DFT results

GeSi11 (P3m1), neutral Ge vacancy, 48-atom cell / revTPSS (remark: doubtful) / net spin moment of the cell 0.222 μB / largest spin moment on one atom 0.058 μB
MnFeNi6 (P4/mmm) / GGA-PBEsol / magnetic moment 1.2 μB per atom
TaN (tantalum nitride) (P-62m, No. 189), (10-10) surface, 7.5 Å slab / GGA-PBEsol / surface energy 3.0 J/m²
WMoS2Se2 (P3m1, No. 156), neutral vacant molybdenum site, simulation box of 24 atoms / PBE+D3(BJ) (remark: doubtful: the moment doesn't fit the electron count, so bands are partly filled on this k-mesh) / net spin moment of the cell 1.144 μB / largest spin moment on one atom 0.161 μB
Pd2Ni3, (100) film, about 7 Å thick ({211} on the underlying cubic axes), with Pt for the outermost Pd / GGA-PBE / work function 5.1 eV
TlSe-type TlInS2, (100) surface, 7.7 Å slab / HSE06@PBE / calculated smallest direct gap 1.996 eV; vs experiment: bulk TlInS2 (monoclinic layered, C2/c): smallest direct gap = 2.28 eV (300 K, optical measurements)
FeRh, (110) film, about 11 Å thick, with In for the outermost Fe / GGA-PBE (remark: doubtful) / density of states within about 0.2 eV of the Fermi level 0.708 states/eV per atom
Cd5S2SeTe2 (Cm, No. 8) / r²SCAN / calculated widest gap near the Fermi level 0.440 eV / calculated gap between filled and empty levels 0.440 eV